Calculated properties

MACE-MPA-0 (machine-learned potential) run on KHgTe (C2/m) finished: average volume per atom = 36.9 Å^3/atom
OFR2 run on Au8Ag3 (C2/m), +1.5% biaxial strain in the (001) plane (remark: doubtful: the k-mesh, or the interpolation on it, may be too coarse) finished: density of states within about 0.4 eV of the Fermi energy = 0.268 states/eV per atom
r2SCAN run on NbSn2 (Fddd), at 3 GPa finished: average volume per atom = 21.9 Å^3/atom; vs measured: NbSn2 (Fddd) at ambient pressure: volume = 22.19 Å³/atom (diffraction)
PBEsol run on GdCuSTe (R-3m), -0.5% uniaxial strain along [0001] (remark: doubtful) finished: effective mass of electrons = 7.67 m_0
PBEsol run on ordered Cs0.75Na0.25Se (Immm) finished: formation energy = -0.90 eV atom⁻¹
PBEsol run on WC (P4/nmm), +2.25% biaxial strain in the (100) plane finished: density of states within about 0.2 eV of the Fermi energy = 0.480 states/eV per atom, avg. Fermi velocity vF = 7.128 10⁵ m/s, E_strained − E_unstrained = 17.74 meV per atom, avg. in-plane stress (+ = tension) = 12.28 GPa
PET-OMat-S (machine-learned potential) run on C15 NbCo2 (Fd-3m), +1.5% uniaxial strain along [001] finished: average volume per atom = 12.7 Å^3/atom; vs measured: unstrained NbCo2 (Fd-3m): volume = 12.95 Å³/atom (diffraction)
r2SCAN run on TiMoTaC3 (P3m1), at 8 GPa finished: cell length a = 3.080 angstrom, c = 7.531 angstrom, crystallographic density Dx = 9.683 g/cm3, average nearest-neighbor distance = 2.169 angstrom, minimum distance from Ti to its nearest neighbors = 2.145 angstrom, d_max from Ti to its first coordination shell = 2.181 angstrom
r2SCAN run on Mn3Ni7 (C2/m) (remark: not the ground state) finished: formation energy = -0.19 eV atom⁻¹
BLYP+D3(BJ) run on Cu4Zn2SiGeSe4Te4 (Amm2) (remark: doubtful: it includes the strain energy of another functional's geometry) finished: formation energy = -0.08 eV atom⁻¹
r2SCAN run on baddeleyite-type TiO2, +3% uniaxial strain along [010] finished: effective mass of electrons = 1.59 m_0; vs measured: unstrained TiO2 (anatase, I41/amd): electron mass = 1 m_e (smallest effective mass, slightly oxygen-deficient)
HSE06 run on Mg2GeO4 (Cmc21), on the lattice of Mg2SiO4 finished: theoretical band gap = 6.16 eV; vs measured: Mg2GeO4 (spinel, Fd-3m): optical gap = 5.1 eV (film, spectroscopic ellipsometry)
PBEsol+DMFT run on V3SSe5 (Cm) finished: max. long-lived d moment (PM state) = 0.564 μ_B, largest instantaneous d-electron local moment = 1.867 μ_B, QP mass enhancement = 1.578
PBEsol run on InWN3 (Pmc21), +1% biaxial strain in the (001) plane finished: out-of-plane strain ε⊥ for the (001) orientation = -1.054 %
SCAN+rVV10 run on NiCd6 (R-3m) finished: density of states within about 0.2 eV of the Fermi energy = 0.258 states/eV per atom
WC run on Au (Fm-3m) finished: elastic modulus C44 = 43.76 GPa, Hill-averaged Poisson ratio = 0.427, polycrystalline longitudinal elastic wave velocity vl = 3.258 km s⁻¹, transverse acoustic velocity vT in polycrystalline form = 1.161 km s⁻¹, Debye characteristic temperature from elastic data = 151.5 K; vs measured: C44 = 42.2 GPa (fcc), Poisson's ratio = 0.412 (isotropic-solid value), longitudinal speed of sound = 3240 m/s (293 K, hard-drawn), transverse speed of sound = 1.2 km/s (polycrystal, 295 K), Debye temperature = 165 K (low-temperature value)
HSE06 run on CoGeO3 (R32), spins ferromagnetic finished: magnetic moment = 0.60 μB per atom
r2SCAN run on Pt2Ni3Pb4 (P3m1), at 3 GPa finished: theoretical band gap = 0.00 eV
PET-OMat-S+D3(BJ) (machine-learned potential) run on Sr2CaI6 (C2/m) finished: compression modulus = 13 GPa
PET-OMat-S (machine-learned potential) run on WMoIrCu (Pmm2), -1% uniaxial strain along [010] finished: E_strained − E_unstrained = 1.528 meV per atom, axial stress under uniaxial loading (tensile positive) = -3.487 GPa
MACE-MPA-0 (machine-learned potential) run on ScCoC2 (P4/nmm) finished: average volume per atom = 10.2 Å^3/atom
HSE06 run on LiAgScAlSe4 (Aem2) finished: average volume per atom = 25.6 Å^3/atom
HSE06 run on CuNiAl (P3m1) finished: average volume per atom = 12.6 Å^3/atom
r²SCAN+rVV10 run on C6H18Cr2N12 (R-3), at 4 GPa (remark: without LO-TO splitting) finished: highest phonon wavenumber at q = 0 (without LO–TO splitting) = 3523 cm⁻¹
TPSS run on VSn3S4Te4 (P3m1) finished: density of states within about 0.4 eV of the Fermi energy = 0.437 states/eV per atom, spin polarization near the Fermi level = 31.37 %, maximum local spin moment = 1.394 μ_B
PBEsol run on Sr2CdGeN (P21/m) finished: compression modulus = 48 GPa
r2SCAN run on Y2Ni4AlSi3 (P-4m2), +0.8% biaxial strain in the (001) plane finished: out-of-plane strain ε⊥ for the (001) orientation = -0.834 %
SevenNet-0 (machine-learned potential) run on Cs2NaNbOCl5 (I4mm) finished: compression modulus = 19 GPa
r2SCAN run on MnPt3O6 (Cmmm) (remark: not the ground state; doubtful: the gap is so narrow that the bands may be crossed or inverted) finished: theoretical band gap = 0.13 eV
PBEsol run on Cu2HgSnSe2S2 (Fmm2), -1.6% biaxial strain in the (001) plane finished: E_strained − E_unstrained = 2.565 meV per atom, avg. in-plane stress (+ = tension) = -1.099 GPa
HSE06+D3(BJ) run on FeNb2S6 (Cm), Cm order with 56% unlike pairs (remark: doubtful: it includes the strain energy of another functional's geometry) finished: energy measured from that of the Cm ordering with an unlike-pair fraction of 67% = 5.105 meV per atom
rev-vdW-DF2 run on TiMo3S2Se6 (P3m1) finished: reflectance (589 nm) = 44.93 %, n(589 nm) = 4.777, extinction coefficient κ (λ = 589 nm) = 1.153, n(193 nm) = 1.334, extinction coefficient κ (λ = 193 nm) = 1.891